With PBE+D4, we obtain for the Ga1 In1 N2 (11-20) surface (space group P3m1, trigonal) (8.4 Å thick layer) a VBM depth below vacuum of 5.35 eV.

Calculations on the β-LiAl (110) surface (space group Fd-3m, cubic) (11.2 Å thick layer) with PET-OMat-S (machine-learned potential) yield a specific surface energy of 0.72 J/m2.

With DFT-PBE, we obtain for Ir2Ni (space group P-3m1) a density of states N(E) averaged over approximately E_F ± 0.2 eV of 1.352 states/eV per atom, a mean Fermi velocity ⟨v_F⟩ of 3.797 10⁵ m/s, a spin polarisation near the Fermi level of -9.96 % and a highest spin magnetic moment among all atomic sites of 0.173 μB.

Calculations on a nanosheet of S6 Sn2 Zr1 with DFT-r2SCAN yield an electron affinity χ of 5.64 eV.

With DFT-PBEsol, we obtain for a Hg atom occupying an Al lattice site (Hg_Al) (site 2 of 5) in Al5 Ga1 N5 P1 (space group P3m1, trigonal) (substitution level 1/15) a density of states N(E) averaged over approximately E_F ± 0.4 eV of 0.029 states/eV per atom.

With DFT-r2SCAN, we obtain for Fe2 Mn1 Ni1 (space group P4mm, tetragonal) a density of states N(E) averaged over approximately E_F ± 0.4 eV of 0.662 states/eV per atom, a spin polarisation near the Fermi level of -54.63 % and a highest spin magnetic moment among all atomic sites of 3.508 μB.

Calculations on alpha-Al2O3 (space group R-3c, rhombohedral) with SevenNet-l3i5+D3(BJ) (machine-learned potential) yield a formation enthalpy of -3.11 eV per atom. Experiment gives Al2O3 (R-3c) a formation enthalpy of -1669.8 kJ/mol, or -3.4613 eV/atom (α, 298 K).

With DFT-PBEsol, we obtain for δ-AuSn (space group P63/mmc) an a-axis length of 4.336 Å, a c lattice constant of 5.538 Å, a density of 11.63 g cm⁻³, an average nearest-neighbour interatomic distance of 2.815 Å and a minimum atomic pair distance r_min of 2.769 Å. When AuSn (P63/mmc) is measured, a = 4.328 Å (NiAs type) and the density is 11.833 g/cm³ (287.8 K, specific gravity of alloy at this composition).

With DFT-PBE, we obtain for the ferroelectric orthorhombic HfO2 (100) surface (10.4 Å thick layer) an electron affinity χ of 2.98 eV. Experiment gives HfO2 (phase not stated) an electron affinity of 2.5 eV.

Calculations on brizziite (NaSbO3) with PET-OMAD-S (machine-learned potential) yield a volume of 13.2 Å3/atom. In experiments on NaSbO3 (R-3), the volume is 12.92 Å³/atom (diffraction).

Calculations on the Ge2 Ni1 Ti1 (100) surface (space group Pmn21, orthorhombic) (9.7 Å thick layer) with optB88-vdW yield an electron work function of 4.26 eV.

With SevenNet-l3i5 (machine-learned potential), we obtain for Be2 La1 O5 Sc1 (space group Cc, monoclinic) a Debye temperature (elastic) of 497.5 K.

Calculations on a Bi atom occupying a Sb lattice site (Bi_Sb) in aurostibite (AuSb2) (substitution level 1/16) with DFT-r2SCAN yield a density of states N(E) averaged over approximately E_F ± 0.4 eV of 0.396 states/eV per atom.

With DFT-PBEsol, we obtain for C3 Ge2 Si5 (space group Cm, monoclinic) (remark: doubtful: it relaxed to a cell whose proportions differ from the given one's by over 8%) a density of states N(E) averaged over approximately E_F ± 0.4 eV of 0.176 states/eV per atom.

Calculations on the beta-Si3N4 (0001) surface (4.3 Å thick layer) with DFT-r2SCAN yield an electron affinity χ of 4.34 eV. Experimentally, Si3N4 (amorphous) has an electron affinity of 2.1 eV.

With GFN1-xTB (tight binding), we obtain for Al1 As1 Ga3 In1 P4 (space group Cm, monoclinic) an incompressibility of 69 GPa.

Calculations on the Ni1 Sn2 Zn1 (10-10) surface (space group P-3m1, trigonal) (10.8 Å thick layer) with DFT-PBEsol yield a specific surface energy of 0.95 J/m2.

Calculations on a neutral N vacancy (V_N) (site 4 of 6) in Al1 Ga1 N2 (space group P3m1, trigonal) (supercell size: 48 atoms) with DFT-PBE yield an average outward relaxation of the first-neighbor shell around the defect of -0.068 Å and a largest displacement of a host atom of 0.078 Å.

With BLYP, we obtain for the C1 Ge1 Si1 Sn1 (11-20) surface (space group R3m, rhombohedral) (9.3 Å thick layer) a calculated E_gap of 0.00 eV.

Calculations on hcp Sc (space group P63/mmc) with DFT-r2SCAN yield a volume of 24.9 Å3/atom. In experiments on it, the volume is 25.00 Å³/atom (diffraction).

Calculations on the Pb3 Si3 Sn2 (11-20) surface (space group P3m1, trigonal) (6.6 Å thick layer) with DFT-PBE yield a density of states N(E) averaged over approximately E_F ± 0.2 eV of 0.274 states/eV per atom.

Calculations on a nanosheet of rhombohedral MoS2 (4-layer-thick film) with HSE06@PBE yield a calculated E_gap of 1.39 eV.

With MACE-MPA-0 (machine-learned potential), we obtain for Ba1 O6 Sb2 (space group P-31m, trigonal) a formation enthalpy of -2.09 eV per atom.

Calculations on a neutral Ge-on-C antisite defect (Ge_C) in C1 Ge1 Si2 (space group P63mc, hexagonal) (supercell size: 32 atoms) with DFT-PBEsol yield an average outward relaxation of the first-neighbor shell around the defect of 0.287 Å and a largest displacement of a host atom of 0.393 Å.